At the GGA-PBEsol level, Cr$_{2}$N$_{5}$Ti$_{3}$ (C2/m, #12) shows a lattice parameter along the a axis of 9.582 Å, a b of 2.963 Å, a c-axis length of 7.195 Å, a D$_{calc}$ of 5.910 g/cm³, an average nearest-neighbour interatomic distance of 2.047 Å and a lattice angle β of the conventional cell of 119.1 °.
At the GGA-PBEsol level, a gallium dopant on a tin site (Ga$_\text{Sn}$) in O$_{6}$RuSnSr$_{2}$ (I4/m, #87) (1 in every 4 substituted) shows a lattice parameter along the a axis of 5.547 Å, a c-axis length of 8.061 Å, an average distance from the dopant site to its 6 nearest neighbors of 2.004 Å and a relative change in volume per atom of -1.754 %.
At the GGA-PBE level, a copper dopant on an iridium site (Cu$_\text{Ir}$) in C15 Ir$_{2}$La (dopant: Cu, 6.25%) shows a lattice parameter along the a axis of 7.728 Å, an average distance from the dopant site to its 6 nearest neighbors of 2.714 Å and a relative change in volume per atom of -0.422 %.
According to GGA-PBEsol, tetragonal tungsten disilicide has a lattice parameter along the a axis of 3.203 Å and a c-axis length of 7.815 Å. In experiments on it, a = 3.2, c = 7.81 Å (C11b).
According to GGA-PBE, Al$_{2}$InN$_{3}$ (Cm, #8) has a lattice parameter along the a axis of 12.08 Å, a b of 3.255 Å and a c-axis length of 7.723 Å.
According to rev-vdW-DF2, BiSbSeTe$_{2}$ (R3m, #160) has a lattice parameter along the a axis of 4.280 Å, a c-axis length of 30.05 Å, a D$_{calc}$ of 6.948 g/cm³, an average nearest-neighbour interatomic distance of 3.039 Å and a mean interlayer distance of 10.02 Å.
At the GGA-PBEsol level, GeHfSiZr (Pmn2$_{1}$, #31) shows a lattice parameter along the a axis of 3.825 Å, a b of 6.942 Å, a c-axis length of 5.289 Å, a D$_{calc}$ of 8.759 g/cm³, an average nearest-neighbour interatomic distance of 2.625 Å and a separation of the closest pair of atoms of 2.546 Å.
At the GGA-PBE level, CrN$_{2}$Na (I$\bar{4}$2d, #122) shows a lattice parameter along the a axis of 5.119 Å and a c-axis length of 8.258 Å.
At the GGA-PBEsol level, Ga substituting for Ge in Li2TiGeO5 (P4/nmm) (1 in 4) shows a lattice parameter along the a axis of 6.619 Å, a c-axis length of 4.454 Å, an average distance from the dopant site to its 4 nearest neighbors of 1.840 Å and a relative change in volume per atom of 1.116 %.
At the GGA-PBEsol level, Si$_{2}$Tc$_{2}$Th (I4/mmm, #139) ((001) biaxial strain ε$_{∥}$ = +1.6%, ordered-cell indexing) shows a lattice parameter along the a axis of 4.259 Å and a c-axis length of 9.627 Å.
According to GGA-PBEsol, a hafnium dopant on a titanium site (Hf$_\text{Ti}$) in N$_{3}$TiZr$_{2}$ (P$\bar{3}$m1, #164) (1 in every 4 substituted) has a lattice parameter along the a axis of 3.164 Å, a c-axis length of 7.734 Å, an average distance from the dopant site to its 6 nearest neighbors of 2.202 Å and a relative change in volume per atom of 1.669 %.
At the GGA-PBE level, ZrAs2 (Pnma) shows a lattice parameter along the a axis of 6.852 Å, a b of 3.719 Å and a c-axis length of 9.127 Å. When it is measured, a = 6.801, b = 3.689, c = 9.027 Å (diffraction, on the paper's own axes).
According to GGA-PBE, a zinc dopant on an aluminum site (Zn$_\text{Al}$) in AlGa$_{5}$P$_{6}$ (P3m1, #156) (1 in every 4 substituted) has a lattice parameter along the a axis of 3.880 Å, a c-axis length of 19.18 Å, an average distance from the dopant site to its 4 nearest neighbors of 2.372 Å and a relative change in volume per atom of -0.179 %.
According to GGA-PBE, a copper dopant on an iron site (Cu$_\text{Fe}$) (next to 12 Ni) in Fe$_{2}$MnNi$_{7}$Pt$_{2}$ (Pmm2, #25) (dopant: Cu, 12.5%) has a lattice parameter along the a axis of 3.646 Å, a b of 3.675 Å, a c-axis length of 10.86 Å, an average distance from the dopant site to its 12 nearest neighbors of 2.545 Å and a relative change in volume per atom of -0.077 %.
At the GGA-PBEsol level, InNi$_{2}$Zr$_{2}$ (P4/mbm, #127) shows a lattice parameter along the a axis of 7.117 Å, a c-axis length of 3.302 Å, a D$_{calc}$ of 8.233 g/cm³, an average nearest-neighbour interatomic distance of 2.630 Å and a separation of the closest pair of atoms of 2.509 Å.
According to GGA-PBE, Li2RhPtGa4 (R-3m) has a lattice parameter along the a axis of 4.334 Å and a c-axis length of 21.31 Å.
At the GGA-PBE level, an antimony dopant on a germanium site (Sb$_\text{Ge}$) in CGeSi$_{6}$ (P3m1, #156) (1 in every 4 substituted) shows a lattice parameter along the a axis of 3.734 Å, a c-axis length of 12.33 Å, an average distance from the dopant site to its 4 nearest neighbors of 2.564 Å and a relative change in volume per atom of 2.454 %.
At the GGA-PBE level, a titanium dopant on a rhenium site (Ti$_\text{Re}$) in hexagonal rhenium diboride (1 in every 8 substituted) shows a lattice parameter along the a axis of 2.907 Å, a c-axis length of 7.542 Å, an average distance from the dopant site to its 8 nearest neighbors of 2.280 Å and a relative change in volume per atom of 0.385 %.
According to PBE+D3(BJ), BiS$_{4}$Ta (Cm, #8) has a lattice parameter along the a axis of 11.82 Å, a b of 3.508 Å, a c-axis length of 6.561 Å, a D$_{calc}$ of 6.437 g/cm³, an average nearest-neighbour interatomic distance of 2.490 Å and a lattice angle β of the conventional cell of 100.8 °.
At the GGA-PBEsol level, Ca$_{2}$GaSn (Amm2, #38) shows a lattice parameter along the a axis of 4.312 Å, a b of 4.533 Å and a c-axis length of 11.27 Å.
According to GGA-PBEsol, Cl$_{8}$Li$_{6}$Mg (I4/mmm, #139) has a lattice parameter along the a axis of 7.189 Å and a c-axis length of 10.17 Å.
At the r²SCAN level, a phosphorus dopant on a tellurium site (P$_\text{Te}$) in CaTe$_{2}$ (Pa$\bar{3}$, #205) (1 in every 16 substituted) shows a lattice parameter along the a axis of 7.540 Å, a mean distance between the dopant and the closest atom of 2.442 Å and a relative change in volume per atom of -1.644 %.
According to GGA-PBE, a bismuth dopant on a molybdenum site (Bi$_\text{Mo}$) (site 2 of 2) in molybdenum mononitride (P6$_{3}$/mmc, #194) (1 in every 16 substituted) has a lattice parameter along the a axis of 2.886 Å, a c-axis length of 11.63 Å, an average distance from the dopant site to its 6 nearest neighbors of 2.437 Å and a relative change in volume per atom of 3.822 %.
At the GGA-PBEsol level, CoCuSn$_{2}$ (P$\bar{3}$m1, #164) shows a lattice parameter along the a axis of 3.974 Å, a c-axis length of 5.043 Å, a D$_{calc}$ of 8.666 g/cm³, an average nearest-neighbour interatomic distance of 2.545 Å and a separation of the closest pair of atoms of 2.522 Å.
At the GGA-PBEsol level, hexagonal yttrium oxysulfide (P$\bar{3}$m1, #164) shows a lattice parameter along the a axis of 3.756 Å, a c-axis length of 6.526 Å, a D$_{calc}$ of 5.037 g/cm³, an average nearest-neighbour interatomic distance of 2.364 Å and a separation of the closest pair of atoms of 2.243 Å. When it is measured, a = 3.78, c = 6.563 Å (hexagonal La2O3 type) and the density is 4.9 g/cm³ (Tb-activated phosphor).
At the r²SCAN level, a hafnium dopant on a zirconium site (Hf$_\text{Zr}$) in zirconium trialuminide (C2/m, #12) (1 in every 8 substituted) shows a lattice parameter along the a axis of 5.645 Å, a b of 5.647 Å, a c-axis length of 9.059 Å, an average distance from the dopant site to its 12 nearest neighbors of 2.891 Å and a relative change in volume per atom of -0.281 %.
At the GGA-PBEsol level, Ti5C2N3 (C2/m) shows a lattice parameter along the a axis of 9.484 Å, a b of 4.233 Å, a c-axis length of 6.703 Å, a D$_{calc}$ of 5.326 g/cm³, an average nearest-neighbour interatomic distance of 2.105 Å and a lattice angle β of the conventional cell of 135.0 °.
At the GGA-PBEsol level, an yttrium dopant on a strontium site (Y$_\text{Sr}$) in strontium hydride (Fm$\bar{3}$m, #225) (1 in every 16 substituted) shows a lattice parameter along the a axis of 5.742 Å, an average distance from the dopant site to its 8 nearest neighbors of 2.274 Å and a relative change in volume per atom of -2.611 %.
At the rev-vdW-DF2 level, Bi substituting for Te in WMoS2Te2 (P-6m2) (1 in 8) shows a lattice parameter along the a axis of 3.313 Å, a c-axis length of 13.46 Å, an average distance from the dopant site to its 3 nearest neighbors of 2.874 Å and a relative change in volume per atom of -0.079 %.
At the r²SCAN level, N$_{5}$Sc$_{4}$Y (C2/m, #12) shows a lattice parameter along the a axis of 10.75 Å, a b of 3.240 Å and a c-axis length of 7.952 Å.
According to r²SCAN, a silver dopant on a cadmium site (Ag$_\text{Cd}$) in Cd$_{2}$Te$_{3}$Zn (Cm, #8) (1 in every 10 substituted) has a lattice parameter along the a axis of 7.809 Å, a b of 13.58 Å, a c-axis length of 4.482 Å, an average distance from the dopant site to its 4 nearest neighbors of 2.770 Å and a relative change in volume per atom of -0.894 %.
According to GGA-PBEsol, GeSi$_{7}$ (R3, #146) has a lattice parameter along the a axis of 9.409 Å and a c-axis length of 5.749 Å.